DFT results

We ran PBE on rhombohedral GaGdO3 (R3c) and found that its highest spin magnetic moment among all atomic sites is 6.797 μ_B.
We ran PBEsol on hexagonal Co2Fe (P-6m2) (at a pressure of 12 GPa) (remark: doubtful: a reported test of magnetic order or of stability may not show what is said of it) and found that its highest spin magnetic moment among all atomic sites is 1.529 μ_B.
When RbNi2O3 (P-1) is calculated with PBE+U, the highest spin magnetic moment among all atomic sites is 1.730 μ_B.
When orthorhombic BCFeV (Pnma) is calculated with PBE, the highest spin magnetic moment among all atomic sites is 0.000 μ_B.
When orthorhombic Cu2InO4Rb (Amm2) (lattice fixed to that of KInCu2O4) is calculated with PBEsol, the highest spin magnetic moment among all atomic sites is 0.347 μ_B.
We ran PBE on spinel CdCr2S4 (-1% (001) biaxial strain) and found that its highest spin magnetic moment among all atomic sites is 2.710 μ_B, its strain energy per atom is 1.197 meV/atom and its average in-plane normal stress (+ tensile, − compressive) is -0.984 GPa. Measurements on unstrained CdCr2S4 (normal cubic spinel, Fd-3m) find an ordered moment of 3 μB (single crystal, for Cr, 2 K, SQUID magnetometry).
We ran HSE06 on ilmenite-type MnO3Sn (R-3) and found that its highest spin magnetic moment among all atomic sites is 4.563 μ_B.
When orthorhombic Nd2O4Pt (Fmmm) is calculated with PBEsol (remark: doubtful: differences from other cells or methods may come from unequal k-meshes, smearings or other settings), the highest spin magnetic moment among all atomic sites is 2.871 μ_B.
When Ba4CaV5O15 (P4/m) is calculated with PBE+U, the highest spin magnetic moment among all atomic sites is 1.020 μ_B.
When a two-dimensional (2D) nanosheet of CuNiO4 (under an in-plane biaxial strain of +3%) is calculated with r2SCAN, the highest spin magnetic moment among all atomic sites is 0.360 μ_B, the strain energy per atom is 19.75 meV/atom and the mean in-plane stress (σ_xx + σ_yy)/2 (negative in compression) is 4.339 N/m.
We ran PBE+U on monoclinic Fe4O7SrY (C2) and found that its highest spin magnetic moment among all atomic sites is 3.940 μ_B.
We ran PBE on hexagonal CdCs6NiO2 (P-6m2) ((10-10)-plane biaxial strain: -1.5%, cell clamped out of plane) and found that its highest spin magnetic moment among all atomic sites is 0.753 μ_B and its average in-plane normal stress (+ tensile, − compressive) is -0.247 GPa.
When monoclinic AgF3MnO (P2_1) is calculated with r2SCAN, the highest spin magnetic moment among all atomic sites is 3.170 μ_B.
We ran PBEsol on a two-dimensional (2D) nanosheet of ClINi and found that its highest spin magnetic moment among all atomic sites is 1.265 μ_B.
We ran r2SCAN on cubic BCsMnO3 (P2_13) and found that its highest spin magnetic moment among all atomic sites is 4.540 μ_B.
When SrLa2NiO5 (I4/mcm) is calculated with r2SCAN, the highest spin magnetic moment among all atomic sites is 1.540 μ_B.
When orthorhombic Al6Cu2LaNi4 (Immm) is calculated with PBE, the highest spin magnetic moment among all atomic sites is 0.000 μ_B.
When SrMnO3 (Pm-3m) is calculated with r2SCAN (remark: not the ground state), the highest spin magnetic moment among all atomic sites is 2.724 μ_B. Experimentally, SrMnO3 (Pm-3m) has an ordered moment of 2.6 μB (cubic, for Mn, 77 K).
We ran PBE+U on trigonal BaO8P2V2 (P-3) and found that its highest spin magnetic moment among all atomic sites is 2.710 μ_B.
We ran PBE on tetragonal LuMn4Si2 (P4_2/mnm) and found that its highest spin magnetic moment among all atomic sites is 0.000 μ_B.
When ScCrO3 (P4mm) (at 3 GPa) is calculated with PBEsol, the highest spin magnetic moment among all atomic sites is 2.596 μ_B. Experimentally, ScCrO3 (Pnma) at ambient pressure has an ordered moment of 2.7 μB (for Cr, 1.5 K, neutron powder diffraction).
When cubic Al3FeLa4O12 (Im-3m) (+1.2% (001) biaxial strain) is calculated with PBE, the highest spin magnetic moment among all atomic sites is 0.894 μ_B, the strain energy per atom is 2.196 meV/atom and the average in-plane normal stress (+ tensile, − compressive) is 3.663 GPa.
When Tl2Ba2CuO6 (I4/mmm) (+1.5% biaxial strain in the (100) plane) is calculated with PBE, the highest spin magnetic moment among all atomic sites is 0.043 μ_B and the strain energy per atom is 2.308 meV/atom.
When orthorhombic LuNi2O5Sr (Pmma) is calculated with r2SCAN, the highest spin magnetic moment among all atomic sites is 1.320 μ_B.